## MgScNO (P4/mmm), neutral O vacancy, 32-atom cell
r²SCAN results
theoretical widest gap near the Fermi level: 0.404 eV
theoretical gap between filled and empty levels: 0.396 eV

## Sr3BeN2O (P4/mmm)
r²SCAN results
formation energy: -1.55 eV per atom

## Fr2MgF4 (I4/mmm), (100) surface, 6.3 Å film
GGA-PBEsol results
electron affinity: 1.60 eV

## CaLaZn (100) (I4mm), t_film = 7.2 Å
r²SCAN results
surface energy: 0.86 J/m²

## wurtzite-stannite copper zinc silicon selenide, antimony replacing copper, 1 of 8 replaced
HSE results
theoretical widest gap near the Fermi level: 1.015 eV
theoretical gap between filled and empty levels: 1.015 eV
measured: Cu2ZnSiSe4 (Pmn21): band gap = 2.35 eV (roughly, a direct gap, at room temperature, by electrolyte electroreflectance, on a single crystal)

## ScPtGe (Pnma), neutral interstitial scandium, 24-atom supercell, referenced to the pure elements
GGA-PBEsol results
remark: doubtful: the cell, or its vacuum, may be too small for this result
formation energy: 2.07 eV

## Cd2SnSiAs4 (I-4), tantalum replacing tin, 1 of 4 replaced
GGA-PBEsol results
substitution energy: 1.32 eV

## MgPb7Se8 (C2/m)
HSE results
theoretical band gap: 1.01 eV

## EuPdGe3 (100) (I4mm), t_film = 6.6 Å
HSE results
theoretical band gap: 0.00 eV

## ordered Ge0.5Si0.5O2 (001) (P21/c), t_film = 4.7 Å
r²SCAN results
ionization energy: 8.51 eV

## Hf2ZrIrN (Cmcm)
GAM results
remark: doubtful: it includes the strain energy of another functional's geometry
formation energy: -0.77 eV per atom

## V2PdAuNi8 (P-4m2)
r²SCAN results
density: 10.29 g/cm³
mean distance to the nearest neighbour: 2.433 Å
mean distance from Pd to its 16 nearest neighbours: 2.738 Å
mean distance from Au to its 16 nearest neighbours: 2.763 Å

## Ta2VFe (110) (P4/mmm), t_film = 4.3 Å
GGA-PBEsol results
mean distance to the nearest neighbour: 2.432 Å
distance between the film's outermost nuclei: 2.216 Å
shortest distance between two atoms: 2.403 Å

## CuGaCl2I2 (P1), neutral iodine monovacancy (site 2 of 2), cell size N_atoms = 36
SCAN+rVV10 results
theoretical widest gap near the Fermi level: 0.973 eV
theoretical gap between filled and empty levels: 0.973 eV

## In7As3Sb4 (C2/m), silicon replacing indium (next to 1 As and 5 Sb), 1 of 21 replaced
r2SCAN+SOC results
remark: doubtful: it includes the strain energy of another functional's geometry
substitution energy: 0.85 eV

## In4Al2N3P3 (Cm), Se substituting for P (next to 2 Al and 2 In), 1 in 9
DFT-LDA results
remark: doubtful: it includes the strain energy of another functional's geometry
substitution energy: -0.68 eV